G0W0 with spin-orbit coupling run on Zn2SiTe4 in #121 finished: calculated band gap = 2.07 eV
PBE0 run on Lu2Zr2O7 in #12 finished: calculated band gap = 6.57 eV
DD-r2SCANH run on BeAl2SiN4 in #7 finished: calculated band gap = 7.48 eV
r2SCAN run on ThPtGa in #189 finished: calculated band gap = 0.00 eV
r2SCAN+rVV10 run on CoSn4 in #125 finished: calculated band gap = 0.00 eV
an optimally tuned hybrid with spin-orbit coupling run on delafossite AgAlO2 in R-3m finished: calculated band gap = 3.49 eV [measured: band gap = 3.2 eV (3-layer polytype, powder, diffuse reflectance)]
HSE06+D3 run on S in #15 finished: calculated band gap = 2.86 eV [measured: S (Fddd): band gap = 2.6 eV (300 K)]
HSE06 run on CuAlTeS in #9 finished: calculated band gap = 2.51 eV